| Crystal | Symmetry | System | Method | Remark | Result | observed |
|---|---|---|---|---|---|---|
| ordered Mg$_{0.75}$Zn$_{0.25}$O | Pmmm | - | r2SCAN meta-GGA | - | average κ$_{L}$ at 300 K 20.86 W/m-K; mean phonon thermal conductivity κ$_{ph}$ at 300 K, excluding phonon-isotope scattering 21.61 W/m-K | - |
| CdAs$_{2}$ (cadmium diarsenide) | I4$_{1}$22 | - | r2SCAN meta-GGA | - | average κ$_{L}$ at 300 K 3.524 W/m-K; lattice thermal conductivity perpendicular to the c axis at 300 K 2.715 W/m-K; lattice thermal conductivity in the c direction at 300 K 5.142 W/m-K; mean phonon thermal conductivity κ$_{ph}$ at 300 K, excluding phonon-isotope scattering 3.549 W/m-K | - |
| Cd8Se5Te3 | P3m1 | - | PET-OMAD-S (machine-learned potential) | - | average κ$_{L}$ at 300 K 2.926 W/m-K; lattice thermal conductivity perpendicular to the c axis at 300 K 3.088 W/m-K; lattice thermal conductivity in the c direction at 300 K 2.603 W/m-K; mean phonon thermal conductivity κ$_{ph}$ at 300 K, excluding phonon-isotope scattering 2.960 W/m-K | - |
| BeO | I4/m | +4.5% biaxial strain in the (001) plane | PET-MAD-S 1.6+D3(BJ) (machine-learned potential) | - | average κ$_{L}$ at 300 K 58.38 W/m-K; lattice thermal conductivity perpendicular to the c axis at 300 K 45.66 W/m-K; lattice thermal conductivity in the c direction at 300 K 83.84 W/m-K; mean phonon thermal conductivity κ$_{ph}$ at 300 K, excluding phonon-isotope scattering 58.49 W/m-K | unstrained BeO (P63mc): thermal conductivity = 270 W/(m K) (ceramic, 323 K, 99.5% BeO), thermal conductivity = 2.2 W/(cm K) (ceramic, 99.5% BeO); unstrained BeO (bromellite, P63mc): thermal conductivity = 370 W/(m K) (in the basal plane) |
| Hg$_{3}$BeTe$_{4}$ | P-43m | - | r2SCAN meta-GGA | doubtful | average κ$_{L}$ at 300 K 1.176 W/m-K; mean phonon thermal conductivity κ$_{ph}$ at 300 K, excluding phonon-isotope scattering 1.179 W/m-K | - |
| BeZn5S6 | P3m1 | - | r2SCAN meta-GGA | doubtful | average κ$_{L}$ at 300 K 18.32 W/m-K; lattice thermal conductivity perpendicular to the c axis at 300 K 19.54 W/m-K; mean phonon thermal conductivity κ$_{ph}$ at 300 K, excluding phonon-isotope scattering 19.78 W/m-K | - |
| BaSr3O4 | Pm-3m | at 2 GPa | PET-MAD-S 1.6 (machine-learned potential) | - | average κ$_{L}$ at 300 K 5.164 W/m-K; mean phonon thermal conductivity κ$_{ph}$ at 300 K, excluding phonon-isotope scattering 5.173 W/m-K | - |
| SrO (strontia) | P6$_{3}$/mmc | - | r2SCAN meta-GGA | doubtful | average κ$_{L}$ at 300 K 22.82 W/m-K; lattice thermal conductivity in the c direction at 300 K 32.53 W/m-K; mean phonon thermal conductivity κ$_{ph}$ at 300 K, excluding phonon-isotope scattering 22.94 W/m-K | SrO (Fm-3m): thermal conductivity = 10 W/(m K) (300 K), thermal conductivity = 12 W/(m K) (300 K) |
| zinc-blende aluminum nitride | - | - | DFT (PBEsol) | - | average κ$_{L}$ at 300 K 278.6 W/m-K; mean phonon thermal conductivity κ$_{ph}$ at 300 K, excluding phonon-isotope scattering 279.1 W/m-K | AlN (P63mc): thermal conductivity = 170 W/(m K) (manufacturer's data) |
| InAlP2 | P3m1 | - | PET-MAD-S 1.6+D3(BJ) (machine-learned potential) | - | average κ$_{L}$ at 300 K 38.51 W/m-K; lattice thermal conductivity perpendicular to the c axis at 300 K 44.77 W/m-K; lattice thermal conductivity in the c direction at 300 K 25.99 W/m-K; mean phonon thermal conductivity κ$_{ph}$ at 300 K, excluding phonon-isotope scattering 38.66 W/m-K | - |
| LiGaO$_{2}$ (lithium gallium oxide) | I-42d | - | r2SCAN meta-GGA | - | average κ$_{L}$ at 300 K 22.11 W/m-K; lattice thermal conductivity perpendicular to the c axis at 300 K 18.45 W/m-K; lattice thermal conductivity in the c direction at 300 K 29.44 W/m-K; mean phonon thermal conductivity κ$_{ph}$ at 300 K, excluding phonon-isotope scattering 22.66 W/m-K | LiGaO2 (Pna21): thermal conductivity = 17 W/(m K) (single crystal, 295 K, 3-omega) |
| rock-salt BaTe | Fm-3m | at 2 GPa | DFT (PBEsol) | - | average κ$_{L}$ at 300 K 11.12 W/m-K; mean phonon thermal conductivity κ$_{ph}$ at 300 K, excluding phonon-isotope scattering 11.41 W/m-K | - |
| AlBN2 | Pmn21 | -1.5% biaxial strain in the (001) plane | PET-MAD-S 1.6+D3(BJ) (machine-learned potential) | - | average κ$_{L}$ at 300 K 95.24 W/m-K; mean phonon thermal conductivity κ$_{ph}$ at 300 K, excluding phonon-isotope scattering 97.51 W/m-K | - |
| ordered K$_{0.5}$Na$_{1.5}$S | P-4m2 | - | r2SCAN meta-GGA | - | average κ$_{L}$ at 300 K 1.290 W/m-K; lattice thermal conductivity perpendicular to the c axis at 300 K 1.362 W/m-K; lattice thermal conductivity in the c direction at 300 K 1.145 W/m-K; mean phonon thermal conductivity κ$_{ph}$ at 300 K, excluding phonon-isotope scattering 1.291 W/m-K | - |
| ordered Cd$_{0.75}$Hg$_{0.25}$S | P-43m | - | DFT (PBEsol) | - | average κ$_{L}$ at 300 K 3.746 W/m-K; mean phonon thermal conductivity κ$_{ph}$ at 300 K, excluding phonon-isotope scattering 3.820 W/m-K | - |
| Cd$_{2}$MgS$_{3}$ | Immm | +3% shear deformation between [010] and [001] | PET-OMat-S (machine-learned potential) | - | average κ$_{L}$ at 300 K 1.847 W/m-K; mean phonon thermal conductivity κ$_{ph}$ at 300 K, excluding phonon-isotope scattering 1.853 W/m-K | - |
| 2H-tungsten disulphide | - | - | PET-OMAD-S+D3(BJ) (machine-learned potential) | - | average κ$_{L}$ at 300 K 120.6 W/m-K; lattice thermal conductivity perpendicular to the c axis at 300 K 177.4 W/m-K; lattice thermal conductivity in the c direction at 300 K 7.064 W/m-K; mean phonon thermal conductivity κ$_{ph}$ at 300 K, excluding phonon-isotope scattering 155.0 W/m-K | thermal conductivity = 53 W/(m K) (bilayer), thermal conductivity = 124 W/(m K) (in the basal plane, 295 K), thermal conductivity = 2.9 W/(m K) (along c, 295 K, frequency-domain thermoreflectance) |
| MgCdSSe | P3m1 | at 3 GPa | PET-OMAD-S (machine-learned potential) | - | average κ$_{L}$ at 300 K 4.918 W/m-K; lattice thermal conductivity perpendicular to the c axis at 300 K 5.210 W/m-K; lattice thermal conductivity in the c direction at 300 K 4.334 W/m-K; mean phonon thermal conductivity κ$_{ph}$ at 300 K, excluding phonon-isotope scattering 5.011 W/m-K | - |
| LiNbO3-type zinc metagermanate | - | - | PET-OMAD-S (machine-learned potential) | - | average κ$_{L}$ at 300 K 9.135 W/m-K; lattice thermal conductivity perpendicular to the c axis at 300 K 8.924 W/m-K; lattice thermal conductivity in the c direction at 300 K 9.556 W/m-K; mean phonon thermal conductivity κ$_{ph}$ at 300 K, excluding phonon-isotope scattering 9.298 W/m-K | - |
| zinc-blende aluminum antimonide | - | - | r2SCAN meta-GGA | - | average κ$_{L}$ at 300 K 62.37 W/m-K; mean phonon thermal conductivity κ$_{ph}$ at 300 K, excluding phonon-isotope scattering 66.05 W/m-K | thermal conductivity = 0.56 W/(cm K), or 56 W/(m K) (zincblende, 300 K) |
| ordered MgSe$_{0.5}$Te$_{0.5}$ | P3m1 | - | PET-MAD-S 1.6 (machine-learned potential) | - | average κ$_{L}$ at 300 K 11.35 W/m-K; lattice thermal conductivity perpendicular to the c axis at 300 K 11.99 W/m-K; lattice thermal conductivity in the c direction at 300 K 10.08 W/m-K; mean phonon thermal conductivity κ$_{ph}$ at 300 K, excluding phonon-isotope scattering 12.01 W/m-K | - |
| Si (silicon) | P2$_{1}$/m | P = 2 GPa | DFT (PBEsol) | doubtful: two programs disagree under PBEsol | average κ$_{L}$ at 300 K 37.89 W/m-K; mean phonon thermal conductivity κ$_{ph}$ at 300 K, excluding phonon-isotope scattering 38.83 W/m-K | Si (Fd-3m) at ambient pressure: thermal conductivity = 149 W/(m K) (from heat flux at 100 K/cm gradient) |
| AlCuSTe | I2$_{1}$2$_{1}$2$_{1}$ | - | PET-MAD-S 1.6 (machine-learned potential) | doubtful | average κ$_{L}$ at 300 K 5.242 W/m-K; mean phonon thermal conductivity κ$_{ph}$ at 300 K, excluding phonon-isotope scattering 5.297 W/m-K | - |
| wurtzite zinc(II) selenide | P6$_{3}$mc | -1% biaxial strain parallel to (11-20) | PET-OMat-S (machine-learned potential) | - | average κ$_{L}$ at 300 K 14.54 W/m-K; lattice thermal conductivity perpendicular to the c axis at 300 K 14.23 W/m-K; lattice thermal conductivity in the c direction at 300 K 15.14 W/m-K; mean phonon thermal conductivity κ$_{ph}$ at 300 K, excluding phonon-isotope scattering 15.21 W/m-K | unstrained ZnSe (F-43m): thermal conductivity = 18 W/(m K) (300 K, CVD material), thermal conductivity = 19 W/(m K) (300 K); unstrained ZnSe (sphalerite, F-43m): thermal conductivity = 19 W/(m K) |